formula; space group; case; theory; remark; result; expt.
MgSnS2; P4/mmm; on the lattice of MgPbS2; DFT (PBEsol); -; "mean NN distance 2.809 Å; mean Sn-site bond distance (CN = 6) 2.812 Å"; -
tetragonal WSi2; -; -1% biaxial strain in the (100) plane; MACE-MPA-0 (machine-learned potential); -; volume per atom 13 Å^3/atom; unstrained WSi2 (I4/mmm): volume 13.48 Å³/atom (diffraction)
orthorhombic SnSSe; I2_12_12_1; -; PBE+D3(BJ); doubtful; static ε_r 13; -
trigonal GaBN2; P3m1; -; PBE0; -; calculated electronic band gap 5.5 eV; -
monoclinic Ge3Si3N8; Cc; +1% biaxial strain in the (100) plane; DFT (PBE); -; "energy relative to the unstrained structure 2.679 meV/atom; mean in-plane stress σ_∥ (positive = tensile) 3.658 GPa"; -
orthorhombic Sb2Te3; Pnma; +2% biaxial strain in the (100) plane; PBE+D3(BJ); doubtful; electron effective mass 0.11 m₀; -
HfN; P63/mmc; -; DFT (PBEsol); doubtful: it includes the strain energy of another functional's geometry; formation energy per atom -2.1 eV atom⁻¹; HfN (B1, Fm-3m): formation enthalpy -88.2 kcal/mol (298 K)
Ge5C7; Cm; -2.25% biaxial strain in the (010) plane; r2SCAN meta-GGA; -; "lattice parameter along the a axis 13.16 Å; lattice constant b 2.879 Å; lattice constant c 7.637 Å; theoretical density 5.216 g/cm3; mean NN distance 1.741 Å; d_min(C–first shell) 1.336 Å"; -
rhombohedral Ba2BiSbO6; -; -; HSE06@PBE; doubtful: the step to a band edge, which was taken from another method's bands, may not hold here; calculated E_g (direct) 4.144 eV; -
hexagonal BaVSe3; -; -1% biaxial strain in the (0001) plane; DFT (PBE); -; net spin moment 0.2 μB/atom; -
InGaAl2P4; P3m1; -; HSE06 hybrid DFT; -; calculated E_g (direct) 1.965 eV; -
RbAsF6; R-3; -; DFT (PBE); -; calculated electronic band gap 4.9 eV; -
rhombohedral CrMn3O6; R3; -; DFT (PBE); -; formation energy per atom -1.7 eV atom⁻¹; -
YSc2Al2N5; I4mm; -; DFT (PBEsol); -; "theoretical density 4.567 g/cm3; mean NN distance 2.082 Å; lattice parameter along the a axis 3.135 Å; lattice constant c 22.41 Å; mean Al-site bond distance (CN = 6) 2.218 Å"; -
CaIn; Pm-3m; -; DFT (PBE); doubtful; density of states within about 0.2 eV of the Fermi energy 0.496 states/eV per atom; -
orthorhombic Ag3Cu3In2; Pmm2; +1% uniaxial strain along [100]; DFT (PBEsol); -; volume per atom 16 Å^3/atom; -